Simulation summary

* TiZrN2 (P4mm), sulfur replacing nitrogen (SN) (site 3 of 6), on 1 of 24 sublattice sites: r²SCAN+SOC density of states within about 0.4 eV of the Fermi energy 0.407 states/eV per atom
* AgCo2Ir (R-3m): PBEsol density of states within about 0.2 eV of the Fermi energy 0.882 states/eV per atom, spin polarization P close to the Fermi level -34.46 %, maximum local spin moment 1.746 Bohr magnetons
* half-Heusler PtTiGe, lutetium replacing platinum (LuPt), on 1 of 8 sublattice sites: PBEsol energy of substitution 1.8 eV
* Ga2Al3P4As (Imm2): PET-OMat-S+D3(BJ) (machine-learned potential) θD from elastic constants 447.4 K
* BaRhPt2Ga4 (R-3m), (10-10) surface, 6.1 Å film: HSE06 electron work function 3.8 eV
* Hf4ZrS10 (C2/m), sheet, 2 layers: rev-vdW-DF2 calculated direct band gap 1.113 eV
* Ga4PAs3 (Pm), germanium replacing arsenic (GeAs) (site 5 of 6), on 1 of 12 sublattice sites: HSE06 calculated largest gap near EF 1.259 eV, calculated HOMO-LUMO energy gap ΔEHL 0.000 eV; vs measured: Ga4PAs3 (alloy, F-43m): band gap = 1.72 eV (film, photoluminescence)
* SnAg2SrS3Se (P1), indium replacing tin (InSn), on 1 of 4 sublattice sites: r²SCAN-L (remark: doubtful: it includes the strain energy of another functional's geometry) energy of substitution -0.4 eV
* ZrScTe (P4/nmm), (100)-oriented surface, 12.2 Å thick layer: vdW-DF density of states within about 0.2 eV of the Fermi energy 0.869 states/eV per atom
* CaPtH4 (Immm): PBEsol formation energy from the elements -0.5 eV atom⁻¹
* W5Ta4 (P-3m1), (10-10)-oriented surface, 15.7 Å thick layer: r²SCAN+SOC density of states within about 0.2 eV of the Fermi energy 0.776 states/eV per atom
* AlNiRuMg (F-43m), (110)-oriented surface, 4.2 Å thick layer: r²SCAN+rVV10 density of states within about 0.2 eV of the Fermi energy 1.203 states/eV per atom
* BaZnCl4 (Pbcn), (001) surface, 3.4 Å film: HSE06 ionization potential (IP) 8.2 eV
* CsCdVCl6 (P312), neutral Xe interstitial, 27-atom cell, from the pure elements: PBEsol formation energy E_f 0.6 eV
* In4SeS3, two-dimensional structure: PBEsol (remark: doubtful: the cell and its end members may not have kept one structure) ΔE_mix vs. isostructural 2D InSe and 2D InS 2.389 meV atom⁻¹
* InPO4 (I41/amd), titanium replacing indium (TiIn), on 1 of 8 sublattice sites: r²SCAN+rVV10 net magnetic moment of the simulation cell (spin only) 1 Bohr magnetons, maximum local spin moment 0.844 Bohr magnetons